Calculated properties

Cr1 Ru3 (space group Imm2, no. 44)
functional: PET-OMat-S (machine-learned potential)
formation energy: 0.0 eV/atom

C6H12Se2 (space group P-1, no. 2), at p = 1.5 GPa
functional: HSE06+D3
calculated lowest direct band-gap energy E_dir: 2.829 eV

Co5 Ni4 Rh1 (space group P3m1, no. 156)
functional: DFT (PBEsol)
average DOS within approximately ±0.2 eV of the Fermi level: 1.095 states/eV per atom
spin polarisation of the electronic states near the Fermi level: -56.19 %
max. atomic spin moment ms: 1.766 μ_B

RbKSc2As2O (space group I4mm)
functional: hybrid DFT (HSE06)
calculated lowest direct band-gap energy E_dir: 0.866 eV

Br2 I1 Sc1 (space group C2/m, no. 12)
functional: r2SCAN+D3(BJ)
calculated band-gap energy: 2.8 eV

Ge2 Hf1 Pt4 Si2 Zr2 (space group Immm, no. 71)
functional: DFT (PBEsol)
formation energy: -1.0 eV/atom

Bi2 O3 (space group R3m, no. 160)
functional: DFT (LDA)
average volume per atom: 19 Å³/atom
experimental value: Bi2 O3 (P-421c): volume = 16.91 Å³/atom (diffraction)

Ga1 Hf3 Mn1 Sb2 Zr2 (space group Amm2, no. 38), ferromagnetic (001) planes stacked antiferromagnetically
functional: DFT (r2SCAN)
average volume per atom: 21 Å³/atom

Al1 La1 Zn3 (space group I4mm, no. 107), at p = 8 GPa
functional: DFT (r2SCAN)
lattice parameter a: 4.220 Å
c: 10.15 Å
volumetric mass density: 6.652 g cm⁻³
avg. NN distance rNN: 2.609 Å
minimum distance from Al to its nearest neighbors: 2.437 Å
maximum first-shell bond length around aluminum: 2.501 Å

InGa2AlAs4 (space group Pm), -0.75% uniaxial strain along [100]
functional: DFT (PBEsol)
calculated band-gap energy: 0.2 eV

Hf5 Ta4 Ti1 (space group P4/mmm, no. 123)
functional: DFT (r2SCAN)
volumetric mass density: 13.84 g cm⁻³
avg. NN distance rNN: 2.943 Å
lattice parameter a: 3.562 Å
c: 15.74 Å
average distance from the Hf site to its 8 nearest neighbors: 2.971 Å

Al2 In3 N2 P3 (space group R3m, no. 160)
functional: PET-MAD-S 1.6 (machine-learned potential)
elastic stiffness coefficient c44: 36.71 GPa
Hill-averaged Poisson ratio: 0.291
empirically estimated Vickers hardness: 6.750 GPa
longitudinal wave speed cL in a polycrystal: 5.811 km/s
speed of sound (shear waves, polycrystal): 3.157 km/s
elastic Debye temperature θD: 391.4 K

O3 Pb1 Ru1 (space group Pnma, no. 62), at p = 4 GPa
functional: DFT (PBEsol)
volumetric mass density: 10.00 g cm⁻³
avg. NN distance rNN: 2.074 Å
volume strain εV: -2.057 %

Co7 V1 (space group P-6m2, no. 187)
functional: DFT (PBEsol)
remark: doubtful
elastic stiffness coefficient c13: 133.4 GPa
elastic stiffness coefficient c33: 476.0 GPa
elastic stiffness coefficient c44: 113.6 GPa
max. atomic spin moment ms: 1.489 μ_B
Hill-averaged Poisson ratio: 0.283
longitudinal wave speed cL in a polycrystal: 6.680 km/s

Cs1 O4 Os1 Rb1 (space group C2, no. 5)
functional: DFT (PBEsol)
total energy with respect to the I-4 configuration with 100% unlike-atom pairs: -0.127 meV per atom

Ni2 Sc1 Zn1 (space group P4/mmm, no. 123)
functional: hybrid DFT (HSE06)
lowest zone-centre optic mode frequency (negative when imaginary): 148.2 cm-1

Co2Ni3Pd3 (space group P2/m), +2% uniaxial strain along [010]
functional: DFT (PBEsol)
maximum first-shell bond length around nickel: 2.748 Å
⟨ε⊥⟩: -0.653 %

Au5 Cr3 (space group Cmmm, no. 65), (001) plane strained biaxially by +1.5%
functional: DFT (r2SCAN)
remark: not the ground state
total magnetic moment per atom: 1.6 μ_B/atom

In1 Mg5 Ru4 (space group P4/mmm, no. 123)
functional: HSEsol+SOC
calculated band-gap energy: 0.0 eV

Ba1 Ge1 Ir1 O6 (space group P312, no. 149), (0001) plane strained biaxially by +2%
functional: rSCAN
total magnetic moment per atom: 0.0 μ_B/atom

Mn4CoAl5 (space group P4/mmm), +0.5% biaxial strain in the (001) plane
functional: PET-OMat-S (machine-learned potential)
E(ε) − E(0): 0.455 meV per atom
average of the two in-plane principal stresses (tension taken as positive): 1.111 GPa

SrAu2GeO4 (space group I222), -3% uniaxial strain along [010]
functional: hybrid DFT (HSE06)
maximum first-shell bond length around gold: 2.060 Å
⟨ε⊥⟩: 0.851 %

Heusler TiFe2Sn (space group Fm-3m)
functional: PET-OMat-S (machine-learned potential)
modulus of rigidity (Hill average): 103.0 GPa
E_Hill: 258.0 GPa
elastic stiffness coefficient c11: 304.0 GPa
elastic stiffness coefficient c12: 109.0 GPa
elastic stiffness coefficient c44: 106.8 GPa
Hill-averaged Poisson ratio: 0.253

Cd1 Se4 Te1 Zn4 (space group R3m, no. 160)
functional: Stillinger-Weber (force field)
modulus of rigidity (Hill average): 28.92 GPa
E_Hill: 76.01 GPa
elastic stiffness coefficient c11: 125.3 GPa
elastic stiffness coefficient c12: 55.75 GPa
elastic stiffness coefficient c13: 41.43 GPa
elastic stiffness coefficient c33: 95.12 GPa

Ca2 O8 Si3 (space group C2/m, no. 12)
functional: TM
hole conductivity effective mass (directional harmonic mean): 2.358 m_0

NiAs-type MgTe (space group P63/mmc)
functional: DFT (r2SCAN)
calculated band-gap energy: 1.4 eV
experimental value: MgTe (F-43m): band gap = 3.67 eV (2 K)

Ca1 Mg1 S2 (space group Pmmn, no. 59)
functional: DFT (PBEsol)
formation energy: -1.7 eV/atom

Ag1 Co1 Sn2 (space group P-3m1, no. 164)
functional: PET-OMat-S (machine-learned potential)
formation energy: 0.0 eV/atom

Co2 Fe3 Mn1 Ni4 (space group Pmm2, no. 25)
functional: PBEsol+DMFT
maximum long-time d-shell magnetic moment in the paramagnetic phase: 2.873 μ_B
maximum instantaneous local moment of a d shell: 3.257 μ_B

Mn2GeCl6 (space group C2/m), spins 90° spiral
functional: r2SCAN+rVV10
total magnetic moment per atom: 0.0 μ_B/atom

MoAu5 (space group P-62m), +1% biaxial strain in the (0001) plane
functional: hybrid DFT (HSE06)
calculated band-gap energy: 0.0 eV

Nb12 Ta2 Ti1 (space group I4/m, no. 87), [001] axis strained uniaxially by -0.75%
functional: hybrid DFT (HSE06)
average volume per atom: 18 Å³/atom